* Cd5S4Se (Imm2), ε_[001] = -2.4%, uniaxial: PET-MAD-S 1.6 (machine-learned potential) cell volume per atom 25.9 Å3/atom
* AsTaF8 (Cmmm), 1.5 GPa: vdW-DF-cx cell volume per atom 13.9 Å3/atom
* AgCuSn (I4/mmm), +2% uniaxial strain along [110]: PBE cell volume per atom 19.2 Å3/atom
* aluminum antimonide (AlSb): PBE+D3(BJ) cell volume per atom 29.5 Å3/atom [experiment: volume = 28.86 Å³/atom (diffraction)]